zinc-blende BN | rev-vdW-DF2 | lattice constant a 3.619 Å [expt.: a = 3.615 Å (cubic (fcc))]
B1 LaS | optB86b-vdW (remark: without LO-TO splitting) | top optical phonon 265 cm⁻¹
kagome FeGe | r2SCAN+rVV10 | volume 14.5 Å³ per atom [expt.: FeGe (P213): volume = 12.89 Å³/atom (diffraction)]
B2 TmAu | r2SCAN+D4 | volume 21.6 Å³ per atom [expt.: volume = 21.73 Å³/atom (diffraction)]
cubic perovskite KMnF₃ in Pm3̄m | rVV10 | lattice constant a 4.205 Å [expt.: a = 4.182 Å (cubic, single crystal, 192.4 K, X-ray Bond technique)]
Cr₅B₃ in I4/mcm | AM05 | net moment 0.00 μB per atom
YGa in Cmcm | MS2 | lattice constant a 4.306 Å | lattice constant b 10.857 Å | lattice constant c 4.044 Å [expt.: a = 4.302, b = 10.86, c = 4.073 Å (on the paper's own axes)]
Ca₁₀Ge₁₆B₆O₅₁ in Pba2 | vdW-DF3-opt2 | energy of formation -2.40 eV per atom
hcp Ho | revPBE | bulk modulus 41 GPa [expt.: bulk modulus = 40.2 GPa (hcp, 300 K)]
Cs₂In₂(Te₄O₁₀)(TeO₃)₂ in P1̄ | DFT-HSE06 | calculated least direct gap 4.50 eV
PbVO2(SeO3)F in Pbca | vdW-DF-cx | calculated band gap 2.67 eV [expt.: PbVO2(SeO3)F (orthorhombic): band gap = 2.69 eV]
Li₂In₂GeS₆ in Cc, structure from r2SCAN relaxation | PBEsol-1/2 | calculated least direct gap 3.12 eV [expt.: band gap = 3.45 eV]